formula  space group  case  functional  remark  result  measured
LiO4PZn  I-4  -  AM05  -  lowest optical phonon frequency at Γ (imaginary shown as negative) 161.7 cm-1  -
CoAs2  P21/c  +0.5% uniaxial strain along [010]  PBEsol  -  lowest optical phonon frequency at Γ (imaginary shown as negative) 101.2 cm-1; lattice thermal conductivity (κxx + κyy + κzz)/3 at 300 K 26.08 W m-1 K-1; mean phonon thermal conductivity κph at 300 K, excluding phonon-isotope scattering 26.08 W m-1 K-1  unstrained CoAs2 (P21/c): thermal conductivity = 11.7 W/(m K) (polycrystal, 300 K, total thermal conductivity)
intermetallic HfTiAl2  P4/mmm  -  PBEsol  -  lowest optical phonon frequency at Γ (imaginary shown as negative) 210.4 cm-1; phonon contribution to the basal-plane electrical resistivity at 300 K 20.04 uOhm cm; phonon resistivity ρph parallel to c at T = 300 K 33.93 uOhm cm; electron-phonon coupling parameter 0.522; electron MFP at 300 K 4.494 nm  -
ruthenium copper bismuth oxide (RuCuBi2O6)  R3  -  r2SCAN  not the ground state; doubtful: this method may have relaxed the cell to another structure than the given one  lowest optical phonon frequency at Γ (imaginary shown as negative) 84.62 cm-1  -
Mo2SeTe3  Pm  uniaxially strained by -3% along [100]  r2SCAN+D3(BJ)  -  lowest optical phonon frequency at Γ (imaginary shown as negative) 99.41 cm-1  -
As2PY  Pm  -  PET-OMat-S (machine-learned potential)  -  lowest optical phonon frequency at Γ (imaginary shown as negative) 75.78 cm-1  -
intermetallic SrZn3Ga  I4mm  -  PET-OMat-S (machine-learned potential)  -  lowest optical phonon frequency at Γ (imaginary shown as negative) 58.34 cm-1  -
InAlSb2  R3m  +0.8% uniaxial strain along [11-20]  HSE06  -  lowest optical phonon frequency at Γ (imaginary shown as negative) 32.74 cm-1  -
V4Rh  I4/m  on the lattice of Ta4Rh  PBEsol  -  lowest optical phonon frequency at Γ (imaginary shown as negative) 80.64 cm-1  -
BaIO6Rh  P312  applied [11-20]–[0001] shear of +2.25%  r2SCAN  -  lowest optical phonon frequency at Γ (imaginary shown as negative) 84.26 cm-1; direction-averaged optical dielectric constant 4.323; directionally averaged long-wavelength refractive index 2.079  -
In5Al2P4As3  R3m  +0.8% biaxial strain in the (0001) plane  PBEsol  -  lowest optical phonon frequency at Γ (imaginary shown as negative) 28.93 cm-1  -
scandium bismuth oxide (ScBiO4)  C2/c  -  PBEsol  -  lowest optical phonon frequency at Γ (imaginary shown as negative) 77.91 cm-1  -
ClO6PtRb  P312  -  r2SCAN+D3(BJ)-ATM  -  lowest optical phonon frequency at Γ (imaginary shown as negative) 69.29 cm-1; direction-averaged optical dielectric constant 4.240; directionally averaged long-wavelength refractive index 2.059; optical birefringence (extraordinary minus ordinary) -0.665  -
BaLaIr2Ge6  Amm2  on the lattice of BaSrIr2Ge6  PBEsol  -  lowest optical phonon frequency at Γ (imaginary shown as negative) 78.03 cm-1  -
ZrTiOSe  P-6m2  -  MACE-MPA-0 (machine-learned potential)  -  lowest optical phonon frequency at Γ (imaginary shown as negative) 91.38 cm-1  -
manganese arsenide (Mn2As)  P4/nmm  -  r2SCAN  -  lowest optical phonon frequency at Γ (imaginary shown as negative) 95.43 cm-1  -
barium lanthanum tantalum oxide (Ba2LaTaO6)  C2/m  at a pressure of 10 GPa  HSE06  -  lowest optical phonon frequency at Γ (imaginary shown as negative) 75.65 cm-1  -
Ca4ClIP2  R-3m  -  PBEsol  -  lowest optical phonon frequency at Γ (imaginary shown as negative) 53.69 cm-1; direction-averaged optical dielectric constant 5.997; directionally averaged long-wavelength refractive index 2.449; optical birefringence (extraordinary minus ordinary) -0.172  -
stibnite (Sb2S3)  Pnma  -  PET-OMat-S+D3(BJ) (machine-learned potential)  -  lowest optical phonon frequency at Γ (imaginary shown as negative) 28.12 cm-1  -
LuNbSi  P4/nmm  -  HISS  -  lowest optical phonon frequency at Γ (imaginary shown as negative) 95.26 cm-1  -
VFe4AlSi2  R-3m  -0.75% biaxial strain in the (10-10) plane  PBEsol  -  lowest optical phonon frequency at Γ (imaginary shown as negative) 196.7 cm-1  -
magnesium zinc tin antimonide (MgZnSn2Sb4)  I-4  at a pressure of 4.5 GPa  PET-OMat-S (machine-learned potential)  -  lowest optical phonon frequency at Γ (imaginary shown as negative) 22.55 cm-1  -
intermetallic Ta5Pd  Cmmm  -  PBEsol  -  lowest optical phonon frequency at Γ (imaginary shown as negative) 92.91 cm-1  -
Cd2HgSeTe2  Imm2  -  LDA  -  lowest optical phonon frequency at Γ (imaginary shown as negative) 25.73 cm-1  -